Crystal & Space group & System & Method & Calculated band gap Eg [eV] & observed \\
\hline
ScAlSi2O7 & C2 & - & DFT (PBEsol) & 4.51 & - \\
hexagonal GST-147 & - & +1% uniaxial strain along [0001], other dimensions held & GLLB-SC & 0.40 & GeSb4Te7 (amorphous): optical gap = 0.5 eV (film, optical transmission) \\
Ba₅In₄S₇Te₄ & Imm2 & +2% biaxial strain in the (001) plane & r2SCAN+D3(BJ) & 1.47 & unstrained Ba5In4S7Te4 (Imm2): band gap = 2.13 eV (optical absorption edge) \\
4H-zinc sulphide & - & started as P63mc & DFT (PBE) & 2.04 & band gap = 3.85 eV (4H) \\